Sc2TiO5 [Cmc21], (110) surface
functional: DFT (r2SCAN)
ionization energy: 6.41 eV

(101̄2) Na₃BrCl₂ surface [P3̄m1]
functional: DFT (r2SCAN)
ionization energy: 6.40 eV

(0001) Ca₃N₂ surface [P3̄m1]
functional: DFT (r2SCAN)
ionization energy: 2.26 eV

(001) KSn₃As₃ surface [Pnma]
functional: r2SCAN+rVV10
ionization energy: 3.43 eV

(110) body-centered cubic Ag₃PO₄ surface
functional: DFT (r2SCAN)
ionization energy: 5.30 eV

(010) Hg₃TeS₂ surface [Cc]
functional: DFT (r2SCAN)
ionization energy: 5.43 eV

rock-salt CdS [Fm-3m], (100) surface
functional: DFT (r2SCAN)
ionization energy: 5.46 eV
experiment: CdS (P63mc): ionisation energy = 7.26 eV (photoemission)

(101̄) YAsO₃ surface [P2₁/m]
functional: DFT (r2SCAN)
ionization energy: 6.16 eV

(001) In₂SeS₂ surface [I4₁/amd]
functional: DFT (r2SCAN)
ionization energy: 5.77 eV

(001) K₂Zn₃S₄ surface [Ibam]
functional: r2SCAN+rVV10
ionization energy: 3.05 eV

Ca2SnN2 [P42/mbc], (001) surface
functional: DFT (r2SCAN)
ionization energy: 3.61 eV

MgAgSb [I-4c2], (001) surface
functional: DFT (r2SCAN)
ionization energy: 4.42 eV

Cd2TeSe [I-42d], (110) surface
functional: r2SCAN+rVV10
ionization energy: 5.75 eV

TlSbP2Se6 [P21], (10-1) surface
functional: r2SCAN+rVV10
ionization energy: 5.76 eV

(101̄4) calcite-type GaBO₃ surface
functional: DFT (r2SCAN)
ionization energy: 7.76 eV

(001) stannite Cu₂ZnGeS₄ surface
functional: r2SCAN+rVV10
ionization energy: 4.94 eV